Formula  Space group  Case  Functional  Remark  Result  observed
NiSn2  Fm-3m  -  HSE06  -  enthalpy of formation -0.19 eV/atom  -
CaSnS2  P4/mmm  -  PBEsol  -  wavenumber of the lowest-lying optical phonon at the Brillouin zone centre (negative if imaginary) 67.86 1/cm  -
beta-molybdenum digermanide  I4/mmm  uniaxial [001] strain of -1.6%  OFR2  -  volume per atom 14.8 Å³/atom  unstrained MoGe2 (Pnma): volume 15.65 Å³/atom (diffraction)
BaZnSi  P-6m2  -  SG4  -  calculated bandgap energy 0.00 eV  -
Ag2SnS2Te  Imm2  -  HSE06  doubtful: it includes the strain energy of another functional's geometry  enthalpy of formation -0.29 eV/atom  -
Pd2AuIn  P4/mmm  -  LDA  -  density of states within about 0.2 eV of the Fermi energy 0.172 states/eV per atom; mean carrier speed at the Fermi energy 6.272 10⁵ m/s  -
LaAu2Ga2  I4/mmm  -  HSE06  -  volume per atom 21.0 Å³/atom  -
CuAl2Se3Cl  Cm  -  PBEsol  without LO-TO splitting  highest optical phonon frequency at Γ 459 1/cm  -
Rb2KPdCl2F4  I4/m  -  r²SCAN  -  density of states within about 0.4 eV of the Fermi energy 0.276 states/eV per atom; ω_max(Γ) of the simulation cell 494.1 1/cm  -
TiSn3C4  P3m1  -  r²SCAN  -  volume per atom 15.4 Å³/atom  -
NaLiRaSnSe4  I-4  uniaxial [001] strain of +3.6%  HSE06  -  calculated bandgap energy 2.92 eV  -
ScHfAl4  F-43m  -  vdW-DF-cx  -  density of states within about 0.2 eV of the Fermi energy 0.347 states/eV per atom; Hill shear modulus 89.36 GPa; polycrystalline Young's modulus (Hill) 209.9 GPa; stiffness matrix element C11 238.4 GPa; stiffness matrix element C12 42.15 GPa; stiffness matrix element C44 83.96 GPa  -
strontium nitride hydride  P-3m1  cell parameters taken from Ba2NH  GW (G₀W₀@r2SCAN)  -  calculated lowest direct band-gap energy E_dir 2.655 eV  -
In4GaAs2Sb3  R3m  -  optB88-vdW  doubtful: it includes the strain energy of another functional's geometry  enthalpy of formation -0.12 eV/atom  -
Rh3Pt3Au2Zn4  I4/mmm  -0.8% uniaxial strain along [001]  r2SCAN+SOC  -  density of states within about 0.4 eV of the Fermi energy 0.651 states/eV per atom  -
TaNbPt2Au8  C2/m  -  PET-OMat-S (machine-learned potential)  without LO-TO splitting  highest optical phonon frequency at Γ 178 1/cm  -
WMoRu2  Cmmm  -  LDA  -  volume per atom 14.2 Å³/atom  -
LuTlS2  R-3m  -  HSE03  -  calculated lowest direct band-gap energy E_dir 3.038 eV  -
BaMgZnGa2  I-4m2  +2% axial strain along [110] at fixed cross-section  HSE06  -  density of states within about 0.2 eV of the Fermi energy 0.392 states/eV per atom; strain energy E_s 2.151 meV per atom; applied uniaxial stress (σ > 0 for tension) 1.409 GPa  -
BaVF6  R-3m  -  HSE06  doubtful  m_e* 7.51 m_0  -
SiGe  P4322  -1.2% uniaxial strain along [001]  r²SCAN  -  volume per atom 21.2 Å³/atom  -
BeZn2SeTe2  P63mc  -  PBE0  -  calculated bandgap energy 2.45 eV  -
Al5N2As3  I-4m2  -  PBEsol0  -  calculated bandgap energy 2.54 eV  -
Sn2SSe2Te  P3m1  -  rev-vdW-DF2  without LO-TO splitting  highest optical phonon frequency at Γ 271 1/cm  -
In2Ga3BSb6  Pmm2  -  PET-OMat-S (machine-learned potential)  metallic, and in good metals electrons carry most of the heat; the lattice part leaves out scattering by electrons, so may be too high  wavenumber of the lowest-lying optical phonon at the Brillouin zone centre (negative if imaginary) 32.03 1/cm; average κ_L at 300 K 6.523 W m-1 K-1; average lattice thermal conductivity of the isotopically pure crystal at 300 K 6.598 W m-1 K-1  -
AlB2-type chromium diboride  -  ε_biax = +2.25% in the (11-20) plane, all other strains zero  PBEsol  -  total magnetic moment per atom 0.29 μ_B/atom  -
chalcopyrite beryllium silicon nitride  -  +1.5% isotropic strain within the (100) plane  PBEsol on HSE06 bands+SOC  doubtful  spherically averaged electron mobility μ_n (300 K) 1089 cm² V⁻¹ s⁻¹; μ_n (∥ strain plane, avg., 300 K) 1315 cm² V⁻¹ s⁻¹  -
CaMgPt2Al  I-4m2  -  PBEsol  -  enthalpy of formation -0.85 eV/atom  -
Mg2NiGa3  Pmm2  -  r²SCAN  -  density of states within about 0.2 eV of the Fermi energy 0.326 states/eV per atom  -
Mg2In2O5  R3m  uniaxial [0001] strain of +3%  PBEsol  -  volume per atom 13.2 Å³/atom  -
B2 CoFe  Pm-3m  -  HISS  -  calculated bandgap energy 0.00 eV  CoFe (phase not stated): band gap 0 eV (metallic, no gap)
Sc4HfTiIr6  C2/m  -  PET-OMAD-S (machine-learned potential)  -  Hill shear modulus 51.87 GPa; polycrystalline Young's modulus (Hill) 141.9 GPa; ω_max(Γ) of the simulation cell 283.9 1/cm; Hill-averaged Poisson ratio 0.367; speed of sound (longitudinal, polycrystalline) 4.302 km s⁻¹; transverse sound velocity v_t of the polycrystalline aggregate 1.970 km s⁻¹  -